Calculated properties

## BaCaZnBi2 in Cmc2_1, No. 36
r²SCAN results
remark: without LO-TO splitting
top zone-centre optical mode: 214 1/cm

## Mg3PBr3 in Pm, No. 6
GGA-PBEsol results
bulk modulus K: 17 GPa

## ZnRhIn2 in P4/mmm, No. 123
GGA-PBEsol results
DOS near EF (about ±0.2 eV): 0.347 states/eV per atom
average electron speed at the Fermi level: 6.734 10⁵ m/s
elastic modulus C11: 138.6 GPa
elastic modulus C12: 78.76 GPa
elastic modulus C13: 106.0 GPa
elastic modulus C33: 146.3 GPa

## BeZnS2 in Pmn21
GGA-PBEsol results
shear sound speed (polycrystalline): 3.677 km s⁻¹
ΘD (elastic): 478.4 K

## CuAgBr2 in P-4m2, No. 115
GFN1-xTB (tight binding) results
remark: doubtful: the cell and its end members may not have kept one structure
enthalpy of mixing ΔH_mix from the F-43m end members CuBr and AgBr: -15.15 meV per atom

## wurtzite InP, -1.6% equibiaxial strain in (11-20)
HSE results
calculated E_gap: 1.54 eV
measured: InP (P63mc): band gap = 1.42 eV (nanostructure, 300 K, photoluminescence)

## VNi2Zn in P4/mmm, No. 123
LDA results
lowest q = 0 optical phonon frequency ν_opt (minus sign if imaginary): 162.4 1/cm

## Pb2Ge3SeTe4 in Imm2, No. 44
HISS results
calculated smallest valence-to-conduction band gap at the same k-point: 1.078 eV
hole effective mass (harmonic mean over directions): 0.214 m₀

## Ga2B2N2SbAs in Cm
HISS results
volume: 13.5 Å³/atom

## LuInTe2 in R3m, No. 160
GGA-PBEsol results
elastic modulus C44: 24.33 GPa
VRH Poisson's ratio: 0.248
longitudinal wave speed cL in a polycrystal: 2.900 km s⁻¹
shear sound speed (polycrystalline): 1.679 km s⁻¹
ΘD (elastic): 175.9 K

## Au in Fm-3m, No. 225, -3% equibiaxial strain in (111)
GGA-PBEsol results
volume: 16.6 Å³/atom
measured: unstrained Au (Fm-3m): volume = 16.88 Å³/atom (293 K, diffraction)

## Ga5N2As3 in Imm2
PET-OMAD-S (machine-learned potential) results
volume: 17.4 Å³/atom